At the DFT (PBEsol) level, the (0 1 0) face of Y6Rh5Cu in #65 (7.2 Å thick film) shows a surface formation energy of 1.4 J/m².
At the hybrid DFT (HSE06) level, Mg2ZrRh in F-43m shows a near-Fermi-level density of states (DOS, window half-width ≈ 0.4 eV) of 0.751 states/eV per atom.
At the r2SCAN0 level, In2Te2S3 in C2/m (remark: doubtful: it includes the strain energy of another functional's geometry) shows a ΔE_mix vs. C2/m In2Te5 and C2/m In2S5 of -32.99 meV/atom.
According to DFT (r2SCAN), the (101) surface of CoNi4Si10 in I4/m (9.1 Å film) has a near-Fermi-level density of states (DOS, window half-width ≈ 0.2 eV) of 0.336 states/eV per atom.
At the optB86b-vdW level, neutral As on the Sn site in CdSnAs2 (cadmium tin diarsenide) in #115 (32-atom supercell, referenced to the pure elements) (remark: doubtful: it includes the strain energy of another functional's geometry) shows an energy of formation of 1.0 eV.
According to optB86b-vdW, In substituting for Ga in MgAu2Ga in P63/mmc (1 in 8) has a near-Fermi-level density of states (DOS, window half-width ≈ 0.4 eV) of 0.222 states/eV per atom.
According to HSE06+D3(BJ), MoReS4 in #8 has a calculated smallest direct gap of 1.150 eV.
According to hybrid DFT (HSE06), FePtCo2Mn8 in Pm (remark: doubtful: the cell isn't fully relaxed) has a magnetization M of 3.4 μ_B/atom.
At the DFT (r2SCAN) level, the (100) surface of Ga5PAs4 in Imm2 (7.9 Å film) shows a calculated electronic band gap of 1.4 eV. When bulk Ga5PAs4 (alloy, F-43m) is measured, the band gap is 1.62 eV (300 K).
According to DFT (r2SCAN), InAl3P3Sb in #8 has a calculated electronic band gap of 0.7 eV.
At the HISS level, Ra2PbTeO6 in #225 shows an electron effective mass m* of 0.37 m_0.
According to DFT (r2SCAN), the (1 1 0) face of La2Fe2P2N in #12 (6.9 Å thick film) has a near-Fermi-level density of states (DOS, window half-width ≈ 0.2 eV) of 0.631 states/eV per atom.
According to HISS, the (1 0 0) face of K2PtSb2 in #63 (6.9 Å thick film) has an E_vac − E_CBM of 1.6 eV.
According to SG4, the (1 0 0) face of Hg3STe2 in #36 (6.7 Å thick film) (remark: doubtful: it includes the strain energy of another functional's geometry) has a surface formation energy of 0.1 J/m².
At the hybrid DFT (HSE06) level, the (0 1 0) face of Cs2Cd2SPo2 in #12 (4.7 Å thick film) shows a surface formation energy of 0.2 J/m².
According to WC, the (101) surface of Ti4CoPd in P4/mmm (11.4 Å film) has a magnetization M of 0.0 μ_B/atom.
According to PBEsol+DMFT, Tl3FeCl5 in #69 has a maximum dynamically screened moment of a d shell in the paramagnetic state of 3.830 μB and a maximum short-time (τ = 0) d-shell moment of 3.854 μB.
At the DFT (PBEsol) level, a Sb-for-S substitution in BeCd3S4 in #215 (1 out of 16) shows a total spin magnetic moment of the cell of 0.989 μB and a maximum atom-resolved spin moment of 0.178 μB.
According to DFT (LDA), a freestanding sheet of Hf2SSe3 in #31 (2 monolayers) (remark: doubtful) has an E_vac − E_VBM of 5.8 eV.
At the rev-vdW-DF2 level, rock-salt strontium polonide shows a longitudinal acoustic velocity (polycrystalline average) of 3.081 km/s, a transverse elastic wave velocity in the polycrystal of 1.819 km/s and a θD from elastic constants of 175.2 K.
According to hybrid DFT (HSE06), the (010) surface of Sc3CoAg2 in Cmmm (13.7 Å film) (remark: doubtful: it includes the strain energy of another functional's geometry) has a surface formation energy of 1.4 J/m².
At the DFT (PBEsol) level, a P-for-Ge substitution in Mg8SiGe3 in #221 (1 out of 6) shows an energy of substitution of -0.4 eV.
According to DFT (PBEsol), the (0 1 0) face of Cd5HgO6 in #12 (10.0 Å thick film) has a calculated electronic band gap of 0.0 eV.
According to DFT (r2SCAN), Ni3Ag5 in #65 has a longitudinal acoustic velocity (polycrystalline average) of 4.171 km/s, a transverse elastic wave velocity in the polycrystal of 1.876 km/s and a θD from elastic constants of 257.1 K.
At the DFT (r2SCAN) level, HfZrAsP in #186 shows a lattice parameter along the a axis of 3.736 Å and a unit-cell edge length c of 12.63 Å.
At the DFT (r2SCAN) level, Sc2ZnN in #63 shows a near-Fermi-level density of states (DOS, window half-width ≈ 0.2 eV) of 0.444 states/eV per atom.
According to DFT (r2SCAN), SrCa6Mg2 in #123 has a near-Fermi-level density of states (DOS, window half-width ≈ 0.4 eV) of 1.012 states/eV per atom.
According to DFT (PBEsol), Pt4PdCu4 in I4/mmm has a near-Fermi-level density of states (DOS, window half-width ≈ 0.2 eV) of 0.707 states/eV per atom, an isotropic shear modulus μ (Hill approximation) of 71.46 GPa, a VRH-averaged elastic modulus E of 193.7 GPa, an elastic stiffness coefficient c11 of 346.8 GPa, an elastic stiffness coefficient c12 of 129.6 GPa and an elastic stiffness coefficient c13 of 190.2 GPa.
According to hybrid DFT (HSE06), Rb4KF5 in #139 has a lattice parameter along the a axis of 3.986 Å, a unit-cell edge length c of 28.13 Å, a density of 3.536 g/cc, a mean distance to the closest neighbouring atom of 2.767 Å and a minimum atomic pair distance r_min of 2.706 Å.
According to DFT (r2SCAN), a neutral N-site vacancy (next to 3 Al and 1 Y) in YGaAl6N8 in #111 (32 atoms/cell) has a calculated HOMO-LUMO energy gap ΔEHL of 0.000 eV.
According to TPSS, SrCaMgAsSb in #36 has a directional harmonic mean hole mass ⟨1/mh*⟩⁻¹ of 0.609 m_0.
According to DFT (PBEsol), Zn substituting for Mn in MnFe2Si in Fm-3m (1 in 8) has a near-Fermi-level density of states (DOS, window half-width ≈ 0.4 eV) of 0.743 states/eV per atom, a spin polarisation of the electronic states near the Fermi level of 73.92 %, a total spin magnetic moment of the cell of 19 μB and a maximum atom-resolved spin moment of 2.503 μB.